DFT-r2SCAN gives Gd2CBr (P63/mmc) an atomic volume of 21.6 Å³/atom.

r²SCAN+rVV10 gives a random alloy of GaTe0.114Se0.886 (P63/mmc) an atomic volume of 25.4 Å³/atom.

r²SCAN+rVV10 predicts that a random alloy of Nb0.222Ta0.778S3 (P21/m) has an atomic volume of 18.8 Å³/atom.

r²SCAN+rVV10 predicts that a chemically disordered alloy of GeSnTe (75.6% Ge) (Fm-3m) (remark: The cell didn't keep the structure that is given, since the atoms of one kind of site moved 0.16 Å together, so its values are those of a distorted form) has an atomic volume of 28.5 Å³/atom.

DFT-r2SCAN predicts that Zr6C3N2 (C2/m) has an atomic volume of 13.9 Å³/atom.

DFT-r2SCAN gives a chemically disordered alloy of Ti2Ga0.25Ge0.75C (P63/mmc) an atomic volume of 13.4 Å³/atom.

DFT-r2SCAN gives a chemically disordered alloy of Zn0.875Ni0.125O (P63mc) an atomic volume of 11.8 Å³/atom.

r²SCAN+rVV10 predicts that a random alloy of Sb1.75Bi0.25Se3 (Pnma) has an atomic volume of 27.9 Å³/atom.

DFT-r2SCAN predicts that Ba4Ti11O26 (P1) has an atomic volume of 13.1 Å³/atom.

r²SCAN+rVV10 predicts that Ba2N (P-3m1) has an atomic volume of 34.6 Å³/atom. Measurements on Ba2N (R-3m) find a volume of 35.03 Å³/atom (293 K, diffraction).

r²SCAN+rVV10 predicts that CoBaGe (P4/nmm) has an atomic volume of 27.8 Å³/atom.

r²SCAN+rVV10 predicts that LuS2H (Cmc21) has an atomic volume of 21.6 Å³/atom.